{"compound": "Fr2NaAcCl6", "space_group": "Fm-3m", "method": "HSE06", "computed least direct gap [eV]": 6.13, "density [g/cm³]": 4.17, "energy above competing phases [meV/atom]": -15}
{"compound": "Cs3As", "space_group": "Fm-3m", "method": "HSE06", "computed least direct gap [eV]": 1.79}
{"compound": "orthorhombic FeGaO3", "space_group": "Pna21", "lab value": "FeGaO3 (rhombohedral, R3c): band gap = 2.26 eV (film, nanostructure, UV-vis absorption)", "method": "r2SCAN", "computed least direct gap [eV]": 1.95}
{"compound": "RbAgSe", "space_group": "P4/nmm", "method": "r2SCAN+rVV10", "computed least direct gap [eV]": 0.95}
{"compound": "CuP2O6", "space_group": "Pbam", "method": "r2SCAN", "computed least direct gap [eV]": 2.25}
{"compound": "NaMgMoF6", "space_group": "P-31c", "method": "r2SCAN+U", "computed least direct gap [eV]": 5.06}
{"compound": "PbSnO3", "space_group": "P-31m", "lab value": "PbSnO3 (Fd-3m): band gap = 2.8 eV (powder, UV-vis diffuse reflectance)", "method": "HSE06", "computed least direct gap [eV]": 4.16}
{"compound": "Si3ON3H", "space_group": "Pm", "method": "r2SCAN", "computed least direct gap [eV]": 5.42}